DFT results

Ga3AlO6 (R-3, no. 148)
functional: r2SCAN+rVV10
total magnetic moment per atom: 0.0 Bohr magnetons per atom

Mn7InN2 (P4/mmm)
functional: r2SCAN+rVV10
remark: the magnetic order is undecided
total magnetic moment per atom: 0.3 Bohr magnetons per atom

Pr7TiNi8Bi8 (F-43m, no. 216)
functional: HSE06
remark: 4f moments left out
total magnetic moment per atom: 0.0 Bohr magnetons per atom

FeCo5 (P-62m, no. 189)
functional: r²SCAN
total magnetic moment per atom: 1.9 Bohr magnetons per atom

Mo24Si7P (Im-3)
functional: r²SCAN
total magnetic moment per atom: 0.0 Bohr magnetons per atom

Yb2V2O7 pyrochlore
functional: r²SCAN
total magnetic moment per atom: 0.0 Bohr magnetons per atom
observed: net moment = 0.482 μB/atom (give or take 0.1, at 4.2 K, by bulk magnetic measurements)

Ag3PSe4 (Pmn2_1, no. 31)
functional: HSE06
total magnetic moment per atom: 0.0 Bohr magnetons per atom

Li5Ni3Mn2O10 (P-1, no. 2)
functional: r2SCAN+U
total magnetic moment per atom: 0.0 Bohr magnetons per atom

Al6Ge5 (R-3c, no. 167)
functional: r2SCANh
total magnetic moment per atom: 0.0 Bohr magnetons per atom

RbGaSn3 (I4mm)
functional: r2SCAN+rVV10
total magnetic moment per atom: 0.0 Bohr magnetons per atom

Ba2MoO5 (Pnma, no. 62)
functional: r2SCAN+rVV10
total magnetic moment per atom: 0.0 Bohr magnetons per atom

Sc5W2C7 (C2/m, no. 12)
functional: r2SCAN+rVV10
total magnetic moment per atom: 0.0 Bohr magnetons per atom

AlAsO3 (aluminium arsenite) (R-3, no. 148)
functional: r2SCAN+rVV10
total magnetic moment per atom: 0.0 Bohr magnetons per atom

Ca2Al2Sn2O9 (Pbcn, no. 60)
functional: r²SCAN
total magnetic moment per atom: 0.0 Bohr magnetons per atom

La2OSe2 (P21/c)
functional: r²SCAN
total magnetic moment per atom: 0.0 Bohr magnetons per atom

SrAgSb (P6_3/mmc, no. 194)
functional: r²SCAN
total magnetic moment per atom: 0.0 Bohr magnetons per atom

PbSnTeSe (R3m, no. 160)
functional: HSEsol
total magnetic moment per atom: 0.0 Bohr magnetons per atom

K3Ni2O4 (Cmcm, no. 63)
functional: r2SCAN+U+rVV10
remark: the magnetic order is undecided
total magnetic moment per atom: 0.1 Bohr magnetons per atom

KPt3Ga2 (P6/mmm, no. 191)
functional: r²SCAN
total magnetic moment per atom: 0.0 Bohr magnetons per atom

CsCl-type TiCo
functional: OFR2
total magnetic moment per atom: 0.5 Bohr magnetons per atom

Cs3Y3HgCd2Se9 (Cmcm)
functional: r2SCAN+rVV10
total magnetic moment per atom: 0.0 Bohr magnetons per atom

GaTi8Nb8Sb7O48 (P1, no. 1)
functional: r2SCANh
total magnetic moment per atom: 0.0 Bohr magnetons per atom

Ca2Pd9Ge3 (C2/c, no. 15)
functional: r²SCAN
total magnetic moment per atom: 0.0 Bohr magnetons per atom

ZrWSi (Pnma, no. 62)
functional: PBEsol
total magnetic moment per atom: 0.0 Bohr magnetons per atom

Mg7Cd16Zn8WSe32 (P1)
functional: r2SCAN+rVV10
total magnetic moment per atom: 0.0 Bohr magnetons per atom

Cd31CoO16Te16 (C2, no. 5)
functional: r²SCAN
remark: the magnetic order is undecided
total magnetic moment per atom: 0.0 Bohr magnetons per atom

Ti8FeRh3 (P4/mmm, no. 123)
functional: r²SCAN
remark: the magnetic order is undecided
total magnetic moment per atom: 0.0 Bohr magnetons per atom

Sr2HgZn2(PO4)2(TeO3)2 (P2_1/c, no. 14)
functional: r2SCAN+rVV10
total magnetic moment per atom: 0.0 Bohr magnetons per atom

W7MoS16 (R3m, no. 160)
functional: HSE06+D3
total magnetic moment per atom: 0.0 Bohr magnetons per atom

Zr5Ge4 (P4_12_12, no. 92)
functional: r²SCAN
total magnetic moment per atom: 0.0 Bohr magnetons per atom

SiF4 (I-43m)
functional: r2SCAN+rVV10
total magnetic moment per atom: 0.0 Bohr magnetons per atom

TbNbO4 (terbium orthoniobate) (P2/c, no. 13)
functional: r2SCAN+rVV10
remark: 4f moments left out
total magnetic moment per atom: 0.0 Bohr magnetons per atom